Computed values

crystal	space group	system	experimental value	functional	calculated band gap [eV]
zinc-blende tin carbide(110) slab	F-43m	8.9 Å layer with hydrogen surface passivation	-	HSE06@PBE	2.52
WGeSi	I4mm	-	-	r²SCAN+SOC	0.00
lanthanum yttrium nitride (LaY4N5)	R-3m	(11-20) slab, 7.0-Å-thick slab	-	HSE06+D3(BJ)-ATM	1.64
dinickel silicide (Ni2Si)	Pnma	(100) slab, 4.9-Å-thick slab	bulk Ni2Si (Pnma): band gap 0 eV (metallic, no gap)	revPBE	0.00
intermetallic RuTi(110) slab	Pm-3m	10.7-Å-thick slab	bulk RuTi (B2, Pm-3m): band gap 0 eV (a metal, no gap)	DFT (PBEsol)	0.00
FeB-type lanthanum monosilicide(010) slab	Pnma	10.0-Å-thick slab	bulk LaSi (Pnma): band gap 0 eV (a metal, no gap)	WC	0.00
half-Heusler BiPtLu	-	-	-	optB88-vdW	0.00
Ca6As3BrCl2	P31m	-	-	HSE06@PBE	2.39